DFT results

Compound, Symmetry, System, Functional, Remark, Result, observed
thortveitite-type Co2As2O7, -, 15 GPa, mBJ, -, largest spin moment on one atom 2.806 μB, -
IrLiS2, "P6_3/mmc, hexagonal", -, PET-OMAD-S (machine-learned potential), -, volume 16.4 Å³/atom, -
VSbO5, "C2/c, monoclinic", -, rSCAN, doubtful: it includes the strain energy of another functional's geometry, formation energy -2.02 eV/atom, -
AlBa2SbO6, "Fm-3m, cubic", -, HISS+SOC, -, theoretical band gap 4.79 eV, -
NiLaBN, "P4/nmm, tetragonal", -, PET-OMAD-S (machine-learned potential), -, elastic constant C11 210.4 GPa; elastic constant C12 116.7 GPa; elastic constant C13 88.80 GPa; elastic constant C33 257.8 GPa; elastic constant C44 -53.95 GPa, -
Sn2Pb2MgTe5, "Imm2, orthorhombic", -, hybrid DFT (HSE06), -, theoretical band gap 0.55 eV, -
GaLiGeSeS3, "P1, triclinic", -, r²SCAN+D3(BJ)-ATM, -, theoretical band gap 2.94 eV, -
ZnCd2SeS2, "Cmc2_1, orthorhombic", -, hybrid DFT (HSE06), -, volume 24.6 Å³/atom, -
GaZn2PtSr, "Imm2, orthorhombic", -, hybrid DFT (HSE06), without LO-TO splitting, highest zone-center phonon 184 cm-1, -
B2 MnNi, "Pm-3m, cubic", "+1.6% [110] uniaxial strain, lateral dimensions fixed", DFT (r2SCAN), -, lowest optical phonon at the zone centre (negative if imaginary) 247.5 cm⁻¹, -
InAuZr, "P6_3mc, hexagonal", -, hybrid DFT (HSE06), -, formation energy -0.52 eV/atom, -
ordered Lu2Hf0.5Zr0.5N3, "C2/m, monoclinic", -, r²SCAN+SOC, doubtful: it includes the strain energy of another functional's geometry, formation energy -2.06 eV/atom, -
Pd3Na2O4, "Immm, orthorhombic", +2% [001] uniaxial strain, BLYP, -, volume 13.4 Å³/atom, -
AlMnV, "I4mm, tetragonal", -, DFT-LDA, -, volume 12.0 Å³/atom, -
ZnAuLaSb2, "P3m1, trigonal", -, PET-MAD-S 1.6 (machine-learned potential), -, volume 27.7 Å³/atom, -
Pt2Mo, "Immm, orthorhombic", -, DFT (r2SCAN), -, lattice constant a 2.760 Å; lattice constant b 3.955 Å; lattice constant c 8.305 Å; density 17.81 g/cm³; mean distance to the nearest neighbour 2.729 Å, "a = 2.748, b = 3.915, c = 8.238 Å (diffraction, on the paper's own axes)"
MgSiO3 post-perovskite, Cmcm, "+2% uniaxial strain along [010], other dimensions held", DFT (PBEsol), -, static dielectric constant 15.7, "unstrained MgSiO3 (enstatite, Pbca): static permittivity = 8 (typical rounded value, at MHz to GHz)"
full-Heusler GaRu2Nb, -, -, TM, -, density of states within about 0.2 eV of the Fermi level 0.063 states/eV per atom, -
Au3RhMn4, "I4/mmm, tetragonal", -, PBEsol+SOC, not the ground state, "density of states within about 0.2 eV of the Fermi level 0.704 states/eV per atom; largest spin moment on one atom 3.729 μB; largest orbital moment on one atom, in size 0.043 μB", -
SnSi5, "Imm2, orthorhombic", fixed GeSi5 cell, hybrid DFT (HSE06), -, theoretical band gap 0.66 eV, -
Cs4Ag2CuAuTe4, Imm2, -, DFT (PBEsol), -, bulk modulus 29 GPa, -
AuNiAg4, "P4/mmm, tetragonal", -, DFT (PBEsol), -, theoretical band gap 0.00 eV, -
NbGe2, I4/mmm, -, HISS, -, volume 15.9 Å³/atom, -
GaZn2AgSe4, "I-42m, tetragonal", -, ωB97X, -, theoretical band gap 5.98 eV, -
PtRhWV, "Pmmm, orthorhombic", +3% shear deformation between [100] and [001], DFT (PBEsol), without LO-TO splitting, highest zone-center phonon 252 cm-1, -
InSc2YN4, "Pmmm, orthorhombic", -, sX-LDA, -, theoretical band gap 1.46 eV, -
Ir9Fe2Cr, "P-3m1, trigonal", -, MACE-MPA-0 (machine-learned potential), -, bulk modulus 324 GPa, -
WSnSe2Te2, "P3m1, trigonal", -, r²SCAN+rVV10, -, lowest optical phonon at the zone centre (negative if imaginary) 12.33 cm⁻¹, -
ordered CeMnSi0.25Ge0.75, "I4mm, tetragonal", -, hybrid DFT (HSE06), -, density of states within about 0.4 eV of the Fermi level 0.726 states/eV per atom, -
Al7Zr4B, "P-6m2, hexagonal", -, DFT (PBEsol), -, transverse speed of sound in a polycrystal 3.720 km/s; elastic Debye temperature 480.1 K, -
InSb3STe5, "Cm, monoclinic", -, r²SCAN-L, doubtful, hole mass (harmonic mean over directions) 0.383 m_e, -
Ga2Zn4ZrSc, "P-6m2, hexagonal", -, MACE-MPA-0 (machine-learned potential), -, elastic constant C44 52.75 GPa; Poisson's ratio (Hill average) 0.290; longitudinal speed of sound in a polycrystal 4.559 km/s; transverse speed of sound in a polycrystal 2.478 km/s; elastic Debye temperature 320.9 K, -